Simulation summary

formula, symmetry, case, functional, remark, result, lab value
Pt3Sn2Zn3, R3m, -, PW91, -, calculated electronic band gap 0.00 eV, -
HfN3TiZr, P-3m1, P-3m1 order with 0% unlike pairs, MACE-MPA-0 (machine-learned potential), -, mean atomic volume 11.2 Å³/atom, -
Mg5ZnO6, Cm, -, LDA, -, average electron effective mass 0.32 m₀, -
S3TaTl, Pnma, +1.5% uniaxial strain along [100], PBE0@PBE, -, calculated lowest direct band-gap energy E_dir 1.987 eV, "unstrained S3TaTl (chain structure of edge-sharing double octahedra, Pnma): band gap = 0.78 eV (powder, optical measurement)"
MgO2Zn, R3m, +1% biaxial strain in the (0001) plane, PBE, -, energy difference ΔE with respect to the unstrained lattice 1.707 meV atom⁻¹; average in-plane stress (tensile positive) 2.402 GPa, -
beta-silver telluride, P21/c, -, PBEsol, -, mean atomic volume 21.8 Å³/atom, "volume = 22.56 Å³/atom (297 K, diffraction)"
H4MgO4Zn, C2/m, -0.75% uniaxial strain along [010], PBE+D3(BJ), -, maximum first-shell bond length around zinc 2.159 angstrom; mean strain normal to the load axis 0.191 %, -
Al2NP, P3m1, "+2.4% biaxial strain in the (0001) plane, other dimensions held", PET-OMat-S (machine-learned potential), -, lowest zone-center optical phonon frequency (negative if imaginary) 141.6 cm⁻¹, -
orthorhombic tridymite (silica), C2221, +4.5% uniaxial strain along [010], PBEsol, -, mean atomic volume 15.7 Å³/atom, unstrained SiO2 (C2221): volume = 15.08 Å³/atom (diffraction)
AlGa2N3, Imm2, -1% uniaxial strain along [010], r²SCAN, -, calculated electronic band gap 2.98 eV, "AlGa2N3 (alloy, P63mc): band gap = 4.09 eV (film, photoluminescence peak)"
SnHf3O8, P3m1, -3% biaxial strain in the (10-10) plane, MACE-MPA-0+D3(BJ) (machine-learned potential), -, mean atomic volume 28.4 Å³/atom, -
AlGa2S6Sc, R3, -, PBE, -, calculated electronic band gap 1.53 eV, -
wurtzite magnesium telluride, P63mc, -, LDA, -, VRH shear modulus G 11.59 GPa; Hill Young's modulus EH 31.62 GPa; elastic modulus C11 55.48 GPa; elastic modulus C12 32.99 GPa; elastic modulus C13 28.05 GPa, -
TiYZr2, P3m1, -, LDA, doubtful: it includes the strain energy of another functional's geometry, ΔHf 0.16 eV per atom, -
Si7Sn, P3m1, +2% biaxial strain in the (0001) plane, rSCAN, doubtful: the gap is so narrow that the bands may be crossed or inverted, calculated electronic band gap 0.13 eV, -
YSb (yttrium antimonide), F-43m, -, PET-OMat-S (machine-learned potential), -, B0 36 GPa, "YSb (NaCl type, Fm-3m): bulk modulus = 66 GPa"
L12 TaCo3, Pm-3m, +3% biaxial strain in the (111) plane, CHGNet 0.3.0 (machine-learned potential), -, mean atomic volume 12.4 Å³/atom, unstrained TaCo3 (Pm-3m): volume = 12.36 Å³/atom (diffraction)
Cr2N3V, P-6m2, -, PBEsol, -, D_calc 6.784 g/cc; average nearest-neighbor distance ⟨dNN⟩ 2.011 angstrom; lattice constant a 2.677 angstrom; length of lattice vector c 7.770 angstrom; Cr-site bond length averaged over the 6 nearest neighbours 2.007 angstrom, -
NbTi, R-3m, at 10 GPa, PBE, -, mean density of states in a window of roughly ±0.2 eV centred on EF 1.537 states/eV per atom; average Fermi velocity 4.168 10⁵ m/s, -
AsMn2O6Sb, R3m, +3% biaxial strain in the (0001) plane, PBE, -, net magnetic moment μ 0.80 μ_B/atom, -
BaO4RuSr, I4mm, +2% biaxial strain in the (001) plane, PET-MAD-S 1.6 (machine-learned potential), -, mean atomic volume 14.7 Å³/atom, -
AlGa2N6Sc3, Cm, +1.6% biaxial strain in the (100) plane, PBE, -, ε(0) 14.0, -
MoRuSi4, P4/mmm, -, PBEsol, -, mean density of states in a window of roughly ±0.2 eV centred on EF 0.313 states/eV per atom, -
HfZrS4, P-3m1, -1.6% biaxial strain in the (0001) plane, GW (G₀W₀@PBE), -, calculated lowest direct band-gap energy E_dir 2.364 eV, -
HfGeSi2O8, P2/m, -, MACE-MPA-0+D3(BJ) (machine-learned potential), -, B0 258 GPa, -
Ga3AlAs4, I-42m, -, MACE-MPA-0 (machine-learned potential), -, mean atomic volume 23.6 Å³/atom, -
SiGe, R-3m, -2% uniaxial strain along [11-20], PBE, -, mean atomic volume 21.8 Å³/atom, -
CaO2 (calcium peroxide), I4/mmm, -, SevenNet-0 (machine-learned potential), -, mean atomic volume 12.5 Å³/atom, -
MgZn3O4, I-42m, +2.4% biaxial strain in the (001) plane, PBEsol, -, lattice constant a 4.663 angstrom; length of lattice vector c 8.746 angstrom; D_calc 4.967 g/cc; average nearest-neighbor distance ⟨dNN⟩ 1.976 angstrom; minimum first-shell distance around Mg 1.973 angstrom; maximum first-shell bond length around magnesium 1.973 angstrom, -
LuO8Ta2Y, P2, -2.4% biaxial strain in the (010) plane, r²SCAN, -, maximum first-shell bond length around tantalum 2.191 angstrom; strain along the (010) plane normal 2.531 %, -
FeLa2O6Sc, R-3, -1.5% uniaxial strain along [0001], WC, -, net magnetic moment μ 0.48 μ_B/atom, -
AgAlNi2, F-43m, at 3 GPa, PBE, -, mean density of states in a window of roughly ±0.2 eV centred on EF 0.598 states/eV per atom; average Fermi velocity 5.449 10⁵ m/s, -